As measured, undoped BPS4 (alloy, Ibam) has a band gap of 3.3 eV (UV-vis-NIR spectroscopy). At the PBEsol level, a Si-for-B substitution in boron thiophosphate (No. 82) (1 in 5) shows a theoretical widest gap near the Fermi level of 1.947 eV and a theoretical gap between filled and empty levels of 0.000 eV.

At the LDA level, a Zn-for-B substitution (site 3 of 3) in AlBN₂ (No. 8) (11.1% Zn) shows a theoretical widest gap near the Fermi level of 2.932 eV and a theoretical gap between filled and empty levels of 0.000 eV.

According to r2SCAN, the neutral N vacancy (next to 3 Si) in Ge₃Si₃N₈ (No. 174) (28-atom cell) has a theoretical widest gap near the Fermi level of 2.262 eV and a theoretical gap between filled and empty levels of 0.000 eV.

According to PBE, InGa2Al3As6 (Pm) has a theoretical widest gap near the Fermi level of 0.757 eV and a theoretical gap between filled and empty levels of 0.757 eV.

At the r2SCAN+D3(BJ)-ATM level, CdZn₂Se₃ (No. 156) shows a theoretical widest gap near the Fermi level of 1.327 eV and a theoretical gap between filled and empty levels of 1.327 eV.

Measurements on BaTiO3 (P4mm) find a band gap of 3.2 eV. At the PBE0 level, barium metatitanate (No. 38) shows a theoretical widest gap near the Fermi level of 4.295 eV and a theoretical gap between filled and empty levels of 4.295 eV.

According to PBE, beta-trigermanium tetranitride (No. 176) has a theoretical widest gap near the Fermi level of 1.745 eV and a theoretical gap between filled and empty levels of 1.745 eV.

According to PBEsol+D3(BJ), the neutral Al self-interstitial in InAlS₃ (No. 161) (30-atom cell) has a theoretical widest gap near the Fermi level of 0.435 eV and a theoretical gap between filled and empty levels of 0.000 eV.

Experiment gives MgZnO2 (alloy, P63mc) a band gap of 4.5 eV (film). At the revPBE+D3(BJ) level, a neutral Mg-on-Zn antisite defect in MgZnO₂ (No. 156) (36-atom cell) shows a theoretical widest gap near the Fermi level of 1.987 eV and a theoretical gap between filled and empty levels of 1.987 eV.

When SiO2 (α-quartz, P3121) is measured, the band gap is 8.9 eV. At the PBE level, silicon(IV) oxide (No. 1) shows a theoretical widest gap near the Fermi level of 5.748 eV and a theoretical gap between filled and empty levels of 5.748 eV.

At the r2SCANh level, the neutral Mn vacancy in Mg₃MnTe₄ (No. 115) (32-atom cell) shows a theoretical widest gap near the Fermi level of 2.177 eV, a theoretical gap between filled and empty levels of 0.559 eV, a net spin moment of the cell of 3 μB and a largest spin moment on one atom of 4.400 μB.

At the HSE06@PBE level, a neutral Se-on-Te antisite in Mg3Cd3S3Te2Se (P31m) (36-atom cell) shows a theoretical widest gap near the Fermi level of 1.878 eV and a theoretical gap between filled and empty levels of 1.878 eV.

According to revTPSS, GaAlAs2 (P1) has a theoretical widest gap near the Fermi level of 1.052 eV and a theoretical gap between filled and empty levels of 1.052 eV.

In experiments on InGaZnO4 (phase not stated), the band gap is 3.4 eV. At the PBE level, indium gallium zinc oxide (No. 74) shows a theoretical widest gap near the Fermi level of 1.724 eV and a theoretical gap between filled and empty levels of 1.724 eV.

In experiments on undoped AlN (2H, P63mc), the band gap is 6.2 eV (direct). According to HSE06@PBE, a neutral N interstitial in wurtzite AlN (P63mc) (under -0.5% of biaxial strain in the (0001) plane, 36-atom cell) has a theoretical widest gap near the Fermi level of 1.888 eV, a theoretical gap between filled and empty levels of 1.765 eV, a net spin moment of the cell of 1 μB and a largest spin moment on one atom of 0.221 μB.

At the HSE06 level, a Te-for-S substitution (site 2 of 6) in Mg₂Pb₃SnS₆ (No. 156) (1 in 18) shows a theoretical widest gap near the Fermi level of 0.494 eV and a theoretical gap between filled and empty levels of 0.494 eV.